Computed values

1. zinc-blende CdS (space group F-43m), +1.5% shear strain between [001] and [110]: PBE+D3 computed Eg 1.24 eV [experiment: unstrained CdS (sphalerite, F-43m): band gap 2.42 eV (298 K)]
2. Y2ScInN4 (space group C2/m), +2.4% uniaxial strain along [001]: r2SCAN0 computed Eg 2.90 eV
3. InSc2YN4 (space group No. 25), under biaxial strain of +2% in the (001) plane, other dimensions fixed: DFT-HSE06 computed Eg 1.83 eV
4. Nb2TaHfC4 (space group No. 65), at a pressure of 3 GPa: DFT-PBE computed Eg 0.00 eV
5. M'-type yttrium tantalate: HSE06@PBE computed Eg 5.97 eV [experiment: optical gap 5.1 eV (at an unstated temperature, from absorption and luminescence, on a powder)]
6. Ga4AlBAs6 (space group Cm): HSE06@PBE computed Eg 0.74 eV
7. zinc-blende Si0.5Sn0.5: DFT-HSE06 computed Eg 1.12 eV
8. ordered Ge0.5Sn0.5S2 (space group No. 82): DFT-PBEsol computed Eg 2.00 eV